- Cd₄SnSe₅ in I4̄, +3% (001) biaxial strain, out-of-plane dimension fixed: SG4 energy difference ΔE with respect to the unstrained lattice 14.02 meV/atom, mean in-plane stress (negative in compression) 2.552 GPa
- BiAl₂SbO₈ in Cmmm, fixed Sc₂BiSbO₈ cell: HSE calculated minimum direct band gap 0.871 eV
- SbInS₃ in P2₁/m: DD-r²SCANH calculated bandgap energy 1.4 eV
- HfS₃ in P2₁/m, uniaxial strain ∥ [100]: +3%: r²SCAN+D3(BJ) calculated minimum direct band gap 1.481 eV [observed: HfS3 (monoclinic ZrSe3-type, P21/m): smallest direct gap = 2.3 eV (nanostructure, UV-vis-NIR absorption)]
- Ba₂KO₆I in Fm3̄m: HSE calculated bandgap energy 5.1 eV
- MgCdSSe in R3m, +1.5% (0001) biaxial strain, out-of-plane dimension fixed: PET-OMat-S+D3(BJ) (machine-learned potential) energy difference ΔE with respect to the unstrained lattice 4.247 meV/atom, mean in-plane stress (negative in compression) 1.732 GPa
- Ti3Pt4 in I4/mmm, +0.8% uniaxial strain along [100]: HSEsol mean atomic volume 15 Å3/atom
- Au₄Mn in C2/m: r²SCAN (remark: not the ground state) mean atomic volume 17 Å3/atom
- Ca2AuMg in P4/mmm: PET-OMAD-S (machine-learned potential) elastic stiffness constant C44 29.55 GPa, VRH Poisson's ratio 0.284, longitudinal wave velocity of the polycrystalline aggregate 3.577 km s⁻¹, shear sound speed (polycrystalline) 1.966 km s⁻¹, Debye temperature ΘD from the average sound velocity 222.1 K
- Zn₂Hg₃Te₅ in I4̄m2, uniaxial strain ∥ [001]: -2.4%: GGA-PBEsol (remark: without LO-TO splitting) highest Γ-point phonon frequency 177 cm-1
- Rh₂LaB₂C in I4/mmm: r²SCAN-L calculated bandgap energy 0.0 eV
- Ag₂SrGe₂ in I4/mmm: AM05 electronic density of states near the Fermi level (within about 0.2 eV) 0.302 states/eV per atom